Simulation summary

formula	space group	theory	remark	enthalpy of formation [eV/atom]	experimental value
Sb3AsO4F4	P1	r2SCAN+D3(BJ)	-	-1.85	-
CsSnF3	R3c	r²SCAN	-	-2.68	-
Zn3STe2	Cmc21	vdW-DF-C09	-	-0.46	-
AgScIrPt	F-43m	LDA	-	-0.41	-
Hf2WGa3	R-3m	r²SCAN	-	-0.37	-
BaRhZn2	R-3m	BEEF-vdW	-	-0.37	-
ordered PtIn0.25Ga0.75Ge	P-43m	r²SCAN	-	-0.46	-
PtAgIn6	P-6m2	HSE06	-	-0.02	-
SrZrO2S	P4mm	PBEsol	-	-2.91	-
Mo3WS12	P1	r²SCAN	-	-0.47	-
CaMgS2	R-3m	mBEEF	-	-1.97	-
In3Ga3AlAs7	R3m	PBEsol	-	-0.25	-
TiNbGaC	P-3m1	optB88-vdW	-	-0.71	-
ordered Ta0.25Nb0.75As0.25P0.75	Pmm2	LDA	doubtful: it includes the strain energy of another functional's geometry	-0.99	-
AlAuOSe	Cmme	MACE-MPA-0 (machine-learned potential)	-	-1.01	-
CaPS3	R-3	LDA	-	-1.14	-
MgZrGa6	P4/mmm	optB86b-vdW	-	-0.27	-
ScGa4N5	I-4m2	PBEsol	-	-0.76	-
InAlS3	R3m	MS0	doubtful: it includes the strain energy of another functional's geometry	-0.90	-
Rb2AuI	R-3m	LDA	-	-0.92	-
GeS2-II	-	r2SCAN+D3(BJ)	-	-0.47	GeS2 (P21/c): formation enthalpy -125 kJ/mol (at 298 K, by fluorine bomb calorimetry)
ScSeF	C2/m	r2SCAN+D3(BJ)	-	-2.90	-
Hf3Ta5V4	I4mm	HSE06	-	0.10	-
Ta2HfW3	Cmmm	PBEsol	-	0.03	-